Calculated properties

Within PBEsol, AlB2-type scandium diboride is found to have a lowest optical phonon at the zone centre (negative if imaginary) of 427.5 cm⁻¹.

Within PBE, ZrCoH3 (zirconium cobalt hydride) [No. 63] is found to have a lattice constant a of 3.537 Å, a lattice constant b of 10.37 Å, a lattice constant c of 4.312 Å, a density of 6.431 g/cm³, a mean distance to the nearest neighbour of 1.750 Å and a shortest distance from Zr to its first shell of neighbours of 2.133 Å. Experiment gives it a = 3.527, b = 10.463, c = 4.343 Å (powder, 298 K, diffraction, on the paper's own axes) and a density of 6.5 g/cm³.

In2GaAlO6 [No. 8] (under uniaxial strain of -0.8% in the [010] direction) was studied in HSE06@PBE, where its calculated band gap equals 3.14 eV.

A sheet of MoPtS4 was studied in WC, where its density of states within about 0.2 eV of the Fermi level equals 0.506 states/eV per atom.